TiMgF6 (Fm-3m) / DFT-HSE06 / volume: 14 Å³/atom
Sb2Te2Se (P21/m) / DFT-HSE06 / calculated band gap: 0.5 eV [experiment: Sb2Te2Se (R-3m): band gap 0.34 eV (296 K, optical transmission)]
NiIrMo2 (Pmm2) / DFT-r2SCAN / density of states within about 0.2 eV of the Fermi level: 0.720 states/eV per atom / mean Fermi velocity: 4.111 10⁵ m/s / Drude plasma energy (mean over directions): 5.467 eV / resistivity times mean free path, ρλ (mean over directions): 8.400 10⁻¹⁶ Ω m²
GaIn2Cu3Te6 (Cm) / DFT-r2SCAN / bulk modulus: 49 GPa